Ge₃C₅ (space group P4̄3m) by LAK → volume per atom 11 Å³/atom
PtCo₇Fe₂ (space group P3m1) by PBE → volume per atom 12 Å³/atom
HfSiO₄ (space group C2) by PBEsol → volume per atom 23 Å³/atom; vs observed: HfSiO4 (I41/amd): volume = 10.73 Å³/atom (diffraction)
Sn₅MgO₆ (space group Pm), P = 2.5 GPa by r2SCAN+D3(BJ) → volume per atom 17 Å³/atom